Calculated properties

Calculations on KSc(CO3)2 (space group R-3) with r2SCAN yield a net magnetic moment of 0.00 μB/atom.
With r2SCAN+D4, we obtain for NH4PCl4 (space group P-1) a volume of 18.4 Å³/atom.
With PBE, we obtain for Ta4PtB2 (space group Cmmm) a net magnetic moment of 0.00 μB/atom.
Measurements on Co0.5Pd0.5 (alloy, Fm-3m) find an ordered moment of 1.97 μB (for Co, magnetic diffuse neutron scattering). Measurements on CoPd (alloy, Fm-3m) find a saturation moment per atom of 1.165 μB (magnetic induction). With r2SCAN, we obtain for CoPd (space group I41/amd) a largest atomic moment of 2.18 μB, a magnetisation of 1.03 T, a size of the spin polarisation at Fermi level of 65 % and a lead of parallel spins over the best other order of 96 meV per magnetic atom.